DFT results

With PET-MAD-S 1.6 (machine-learned potential), we obtain for CaCdBiF [P4/nmm] a G_VRH of 20.26 GPa, an isotropic Young's modulus in the Voigt–Reuss–Hill (VRH) scheme of 53.14 GPa, a C11 of 97.29 GPa, a C12 of 23.64 GPa, a C13 of 34.10 GPa and a C33 of 54.90 GPa. Experiment gives unstrained TiS2 (hexagonal, P-3m1) a density of 3.22 g/cm³. With DFT-PBE, we obtain for cubic titanium(IV) sulfide [Fd-3m] (under biaxial strain of +2.25% in the (001) plane) a crystallographic density D_x of 3.071 g/cm³, a mean nearest-neighbour (NN) spacing of 2.424 Å, a shortest bond length from Ti to its first coordination sphere of 2.424 Å, a first-shell Ti bond distance (max.) of 2.450 Å and a lattice strain Δd/d_0 of the (001) planes of -2.032 %. With DFT-PBE, we obtain for LiNiSi2 [Cmcm] a volume of 14 Å3/atom. With DFT-PBE, we obtain for ordered Cd0.2Hg0.4Zn0.4Te [Imm2] (+2.25% uniaxial deformation along [100]) a volume of 34 Å3/atom. With MS2, we obtain for NbZrTaO6 [P3m1] an electronic density of states near the Fermi level (within about 0.2 eV) of 0.805 states/eV per atom. Calculations on ordered BaZr0.5Ti0.5O3 [Fm-3m] (under biaxial strain of +1% in the (001) plane) with DFT-r2SCAN yield a total energy per atom referenced to zero strain of 2.928 meV per atom and a half-trace of the in-plane stress tensor (compression negative) of 3.338 GPa. Calculations on CdSiAs2 (cadmium silicon diarsenide) [P3m1] (under an applied pressure of 2 GPa) with DFT (LDA) yield a ΔV/V of -3.036 %. With PET-OMat-S (machine-learned potential), we obtain for Zr2C (dizirconium carbide) [R-3m] (remark: without LO-TO splitting) a highest Γ-point phonon frequency of 550 1/cm. With DFT-PBEsol, we obtain for ordered Sn0.5Ge0.5 [R-3m] (under biaxial strain of -1.5% in the (0001) plane) an a-axis length of 4.258 Å, a c-axis length of 21.35 Å, a crystallographic density D_x of 5.686 g/cm³, a mean nearest-neighbour (NN) spacing of 2.539 Å, a shortest bond length from Ge to its first coordination sphere of 2.455 Å and a first-shell Ge bond distance (max.) of 2.624 Å. With PET-OMat-S (machine-learned potential), we obtain for CrNbCN [R3m] a C44 of 28.95 GPa, a ν_H of 0.374, a speed of sound (longitudinal, polycrystalline) of 7.071 km/s, a S-wave velocity of the polycrystalline material of 3.175 km/s and a θ_D from the mean sound velocity of 492.7 K. With optB88-vdW, we obtain for Y2Sn2O5Se2 [I4/mmm] (under an applied pressure of 4 GPa) a volume of 17 Å3/atom. As measured, unstrained SiC (21R, R3m) has a band gap of 2.86 eV (4.2 K, indirect, exciton gap (exciton binding energy not added)). With PBEsol+D3(BJ), we obtain for 21R-carborundum (under biaxial strain of +0.8% in the (0001) plane) a calculated band gap of 1.7 eV. With SCAN, we obtain for TiCoCuAl [P4mm] a formation energy of -0.4 eV per atom. As measured, LiNbO3 (R-3c) has a volume of 10.29 Å³/atom (diffraction). Calculations on paraelectric LN [R-3c] with SevenNet-0+D3(BJ) (machine-learned potential) yield a volume of 11 Å3/atom. Calculations on Y2CdP2Br2 [R3m] (under biaxial strain of -1.5% in the (0001) plane) with DFT-r2SCAN yield a lattice strain Δd/d_0 of the (0001) planes of 1.258 %. Calculations on IrCu2 [P-3m1] (under biaxial strain of -3% in the (0001) plane) with DFT-PBE yield a lowest q = 0 optical phonon frequency ν_opt (minus sign if imaginary) of 81.97 1/cm.